Computed values

Compound  Symmetry  System  Theory  Remark  Computed energy band gap [eV]  observed
Tl<sub>2</sub>O  -  2D sheet, +3% biaxial strain in its plane  HSE06@PBE  -  1.67  -
AuAgPb2  Fm-3m  -  GGA-PBEsol  -  0.00  -
PtReSe<sub>4</sub>  P3m1  at 0.5 GPa  rev-vdW-DF2  -  0.00  -
Au4PbSiP2Sb2  Amm2  -  GGA-PBEsol  -  0.00  -
Co<sub>2</sub>ZrSi<sub>2</sub>  I4/mmm  +3% biaxial strain in the (001) plane  GGA-PBE  -  0.00  -
cadmoselite (CdSe)  -  -  HSE06+D3(BJ)  doubtful: differences from other cells or methods may come from unequal k-meshes, smearings or other settings  1.63  band gap = 1.74 eV (hexagonal)
KGaSe<sub>2</sub>  I-42d  -  GGA-PBEsol  -  1.73  -
Cd2AsBr  -  sheet  r²SCAN  -  0.19  -
ordered In<sub>0.5</sub>Ga<sub>0.5</sub>N  R3m  -  DFT-LDA  doubtful: the gap is so narrow that the bands may be crossed or inverted  0.02  In0.5Ga0.5N (alloy, wurtzite, P63mc): band gap = 1.75 eV (film, 295 K, optical absorption)
AgAsO2  C2  +1% uniaxial strain along [001]  HSE06@PBE  -  3.56  -
LuSr2VO6  P4/mmm  -  LDA+U  -  0.00  -
GeSiCSn  P3m1  -  SCAN  -  0.00  -